Simulation summary

Crystal & Space group & System & experiment & Theory & Remark & Result \\
\hline
NiPtF6 & P312 & - & - & PET-OMat-S (machine-learned potential) & without LO-TO splitting & highest-frequency Γ mode without LO–TO splitting 578 cm-1 \\
Co2Zn2AlSn & Amm2 & - & - & DFT (PBEsol) & - & density of electronic states g(E) within roughly 0.2 eV on either side of the Fermi level 0.527 states/eV per atom \\
ZrRuSi & Pnma & -2.4% uniaxial strain along [001] & unstrained ZrRuSi (P-62m): volume 15.78 Å³/atom (diffraction) & DFT (PBEsol) & - & V/N 16 Å³/atom \\
Ga3Al2P4As & R3m, No. 160 & - & - & LAK & - & electron effective mass 0.39 m_e \\
Cu4Ni & I4/mmm, No. 139 & - & - & PET-OMat-S (machine-learned potential) & without LO-TO splitting & highest-frequency Γ mode without LO–TO splitting 265 cm-1 \\
CoCu3Al6 & P3m1, No. 156 & -1.5% uniaxial strain along [1-100], other dimensions held & - & DFT (r2SCAN) & - & calculated bandgap energy 0.0 eV \\
MgLa2FeO6 & C2/m, No. 12 & at 2 GPa & - & hybrid DFT (HSE06) & - & maximum local spin moment 1.952 μB \\
HgS & Pnma, No. 62 & - & HgS (P3121): band gap 2.1 eV (red form) & v2-sregTM & - & calculated bandgap energy 1.9 eV \\